First-principles data

When L12 MnPt3 [Pm-3m] (spins alternating (111) planes) is calculated with optB88-vdW, the cell volume per atom is 15.2 Å3/atom. In the lab, MnPt3 (Pm-3m) shows a volume of 14.80 Å³/atom (diffraction).
When Ba2Sr2MoRuO8 [Amm2] (-2% biaxial strain in the (001) plane) is calculated with DFT-PBE, the cell volume per atom is 14.5 Å3/atom.
When WS₂ (tungsten disulfide) [P6₃/mmc] is calculated with SevenNet-0+D3(BJ) (machine-learned potential), the cell volume per atom is 17.4 Å3/atom. As measured, it has a volume of 17.68 Å³/atom (diffraction).
We ran DFT (r2SCAN) on PdAuAg₆ [P4/mmm] ((001) plane strained biaxially by -0.8%) and found that its cell volume per atom is 16.9 Å3/atom.
When Cd₂MnNb₂O₈ [C2/c] is calculated with PBE+U, the cell volume per atom is 13.1 Å3/atom.
When PbGe [F4̄3m] is calculated with DFT (r2SCAN), the cell volume per atom is 32.2 Å3/atom.
When CsBiRe₂O₈ [P3̄m1] ((0001) plane strained biaxially by +1.5%) is calculated with DFT (r2SCAN), the cell volume per atom is 22.2 Å3/atom.
We ran vdW-DF-C09 on PbSnSb₂ [R3m] and found that its cell volume per atom is 40.0 Å3/atom.